Calculated properties

Crystal, Space group, System, measured, Functional, Remark, Result
copper zinc tin sulfide, I-4, -, -, PBEsol+U, -, theoretical widest gap near the Fermi level 0.519 eV; theoretical gap between filled and empty levels 0.519 eV
alpha-quartz GeO2, P3121, -, "band gap 6.6 eV (hexagonal, quartz type)", r²SCAN+rVV10, -, theoretical widest gap near the Fermi level 4.197 eV; theoretical gap between filled and empty levels 4.197 eV
Y4Ba3O9, R3, "platinum substitutional on yttrium (site 2 of 4), 1 in 8", "undoped Y4Ba3O9 (R3): band gap 5.59 eV (powder, diffuse reflectance)", HSE06, -, theoretical widest gap near the Fermi level 2.793 eV; theoretical gap between filled and empty levels 1.584 eV; net spin moment of the cell 1 μB; largest spin moment on one atom 0.520 μB
NaBa3SbO6, R-3c, "neutral Na-on-Sb antisite, 44-atom cell", -, HSE06, -, theoretical widest gap near the Fermi level 2.948 eV; theoretical gap between filled and empty levels 1.412 eV; net spin moment of the cell 4 μB; largest spin moment on one atom 0.541 μB
MgAg2SnS4, P-42m, -, -, HISS, -, theoretical widest gap near the Fermi level 2.233 eV; theoretical gap between filled and empty levels 2.233 eV
ordered W0.5Mo0.5S0.5Se1.5, P-6m2, "niobium substitutional on molybdenum, 1 in 6", -, HSE06, -, theoretical widest gap near the Fermi level 0.358 eV; theoretical gap between filled and empty levels 0.000 eV
Cd3In2O6, R3m, -, -, B3LYP, -, theoretical widest gap near the Fermi level 1.647 eV; theoretical gap between filled and empty levels 1.647 eV
1T-titanium(IV) sulfide, -, "silicon substitutional on sulfur, 1 in 18", "undoped TiS2 (1T, P-3m1): band gap 0.17 eV", r2SCAN, -, theoretical widest gap near the Fermi level 0.271 eV; theoretical gap between filled and empty levels 0.000 eV
SnHf2S6, -, 2D sheet, -, r²SCAN+D3(BJ)-ATM, -, theoretical widest gap near the Fermi level 1.200 eV; theoretical gap between filled and empty levels 1.200 eV
Sc3In2Al3N8, P2/m, "neutral N interstitial, 32-atom cell", -, r²SCAN+rVV10, -, theoretical widest gap near the Fermi level 0.846 eV; theoretical gap between filled and empty levels 0.192 eV
strontium dialuminate, C2/c, "phosphorus substitutional on oxygen (site 4 of 4), 1 in 14", "SrAl4O7 (C2/c): optical gap 5.11 eV (powder, doped with 15% Dy3+, combustion synthesis, UV absorption)", PBEsol, doubtful, theoretical widest gap near the Fermi level 1.395 eV
In3Ga2Al3P8, Pm, -, -, HSE06, -, theoretical widest gap near the Fermi level 2.000 eV; theoretical gap between filled and empty levels 2.000 eV